PbSnSSe in R3m (at 2 GPa) was studied in DFT (PBEsol), where its ΔV/V_0 equals -3.201 %.
Within DFT (PBE), ZrCrN2 in P-3m1, no. 164 (remark: not the ground state) is found to have a calculated E_gap of 0.00 eV.
SnSi4C5 in R3m, no. 160 (-0.75% biaxial strain parallel to (10-10)) was studied in PET-MAD-S 1.6 (machine-learned potential), where its strain energy equals 1.921 meV/atom and its average in-plane stress (tensile positive) equals -3.629 GPa.
Tb4Mn5Co3 in P63/mmc, no. 194 was studied in DFT (PBE), where its lattice parameter a equals 5.273 Å and its c lattice constant equals 16.17 Å.
BST50 in Cm, no. 8 was studied in rigid-ion Morse (force field) (remark: doubtful), where its atomic volume equals 12.4 Å3/atom.
ScTiBiAlO6 in R3, no. 146 (+1.6% biaxial strain parallel to (0001)) was studied in CHGNet 0.3.0 (machine-learned potential), where its atomic volume equals 11.9 Å3/atom.
Within MACE-MPA-0 (machine-learned potential), PdCd2Al in Pm is found to have an enthalpy of formation of -0.27 eV atom⁻¹.
Within DFT (PBEsol), cubic perovskite SrNbO3 (uniaxial [001] strain of +2%, laterally clamped) is found to have an average nearest-neighbor distance of 2.181 Å, a min. Nb–1NN distance of 2.006 Å and a maximum first-shell Nb–neighbour separation r_max of 2.047 Å.
scheelite-type YVO4 in I41/a was studied in DFT (PBEsol) (remark: doubtful), where its electron band mass equals 2.96 mₑ.
Ca2SnPBr3 in P4/mmm, no. 123 (uniaxial [100] strain of +1.5%) was studied in DFT (PBEsol), where its atomic volume equals 28.9 Å3/atom.
A sheet of MgSn2O3 (+2% uniaxial strain along a shortest lattice vector) was studied in DFT-LDA, where its EA equals 2.82 eV.
PbCuO2 in P4/nmm (+1.6% biaxial strain in the (001) plane) was studied in rev-vdW-DF2, where its density of states within about 0.2 eV of the Fermi energy equals 0.269 states/eV per atom, its strain energy equals 5.501 meV/atom and its average in-plane stress (tensile positive) equals 3.543 GPa.
MgCd3Zn3O7 in Cm, no. 8 (uniaxial [001] strain of +1.6%, laterally clamped) was studied in revPBE+D3, where its calculated smallest valence-to-conduction band gap at the same k-point equals 0.489 eV.
cubic perovskite lanthanum gallate (at p = 6 GPa) was studied in r2SCAN meta-GGA, where its calculated smallest valence-to-conduction band gap at the same k-point equals 4.165 eV. Measurements on LaGaO3 (Pnma) at ambient pressure find a band gap of 4.4 eV.
Ni in I4/mmm was studied in DFT-LDA, where its magnetic moment equals 0.54 Bohr magnetons per atom. Measurements on Ni (fcc, Fm-3m) find a saturation moment per atom of 0.61 μB.
boron nitride in P-6m2, no. 187 (-1% biaxial strain parallel to (0001)) was studied in rev-vdW-DF2, where its ε_⊥ (normal to the (0001) plane) equals -0.122 %.
Within DFT (PBEsol), GeSi3O8 in C2/m, no. 12 (+0.8% biaxial strain parallel to (001)) is found to have an atomic volume of 8.4 Å3/atom.
Within vdW-DF, super-tetragonal bismuth ferrite (+1.6% biaxial strain parallel to (001)) is found to have a highest spin moment of any atom of 3.721 μB. Experiment gives BiFeO3 (R3c) an ordered moment of 3.9 μB (for Fe, give or take 0.2, including the spin that spreads onto neighbouring oxygen, at 5 K, by inelastic neutron scattering, on a single crystal).
An atomically thin sheet of boron arsenide was studied in PET-OMAD-S (machine-learned potential), where its average in-plane Young's modulus of the sheet equals 111.7 N/m.
Hg3Zn in Pm-3m, no. 221 was studied in r2SCAN meta-GGA, where its density of states within about 0.2 eV of the Fermi energy equals 0.316 states/eV per atom.
Within PET-OMAD-S (machine-learned potential), Sc3In2GaN6 in R3, no. 146 is found to have an atomic volume of 14.0 Å3/atom.
WC-type niobium nitride in P-6m2, no. 187 was studied in CHGNet 0.3.0 (machine-learned potential), where its c44 equals 67.14 GPa, its Poisson's ratio (Voigt–Reuss–Hill average) equals 0.418, its longitudinal acoustic velocity (polycrystalline average) equals 7.314 km/s, its v_t (polycrystal) equals 2.740 km/s and its Debye temperature from elastic wave velocities equals 414.8 K. Experimentally, NbN (hexagonal epsilon-NbN, P63/mmc) has a Poisson's ratio of 0.272 (ceramic, 300 K, ultrasonic interferometry), a longitudinal speed of sound of 8.77 km/s (ceramic, 300 K, ultrasonic interferometry), a transverse speed of sound of 4.91 km/s (ceramic, 300 K, ultrasonic interferometry) and a Debye temperature of 738 K (ceramic, 300 K, from elastic constants, ultrasonic interferometry).
NaSnP in P63mc was studied in r2SCAN+D3(BJ), where its calculated E_gap equals 0.86 eV. In the lab, it shows a band gap of 0.95 eV (powder, diffuse reflectance).
Within DFT (PBE), BaSr2Zr3O9 in P-3m1, no. 164 (remark: doubtful: it includes the strain energy of another functional's geometry) is found to have an enthalpy of formation of -3.27 eV atom⁻¹.
CuSn3O4 in P4mm, no. 99 was studied in PBE+D3(BJ) (remark: not the ground state), where its density equals 5.917 g/cm3, its average nearest-neighbor distance equals 2.065 Å, its lattice parameter a equals 5.411 Å, its c lattice constant equals 4.636 Å and its average Cu-site bond length (4 nearest neighbors) equals 1.961 Å.
PbSi5C5Sn in Cm, no. 8 was studied in DFT (PBEsol) (remark: doubtful), where its density of states within about 0.4 eV of the Fermi energy equals 0.218 states/eV per atom.
NbWSe4 in C2/m, no. 12 was studied in PBE+D3(BJ) (remark: doubtful), where its density of states within about 0.4 eV of the Fermi energy equals 0.459 states/eV per atom.
In3ScAl2N6 in P31m, no. 157 was studied in DFT (PBEsol), where its electron band mass equals 0.19 mₑ.
AlB7N4P4 in Pmm2, no. 25 was studied in PET-MAD-S 1.6+D3(BJ) (machine-learned potential) (remark: without LO-TO splitting), where its highest-frequency Γ mode without LO–TO splitting equals 1320 cm⁻¹.
Within PBE+D3(BJ), NbW2MoSe8 in Pmm2 is found to have a lattice parameter a of 3.317 Å, a cell parameter along the b axis of 12.63 Å, a c lattice constant of 5.747 Å, a density of 8.191 g/cm3, an average nearest-neighbor distance of 2.540 Å and a min. Se–1NN distance of 2.532 Å.
Within PET-OMat-S (machine-learned potential), NiSi2 in I4/mmm is found to have an enthalpy of formation of 0.01 eV atom⁻¹. As measured, NiSi2 (CaF2 type, Fm-3m) has a formation enthalpy of -20.7 kcal/mol.
InBP2 in R3, no. 146 was studied in PBE+D3(BJ), where its atomic volume equals 19.6 Å3/atom.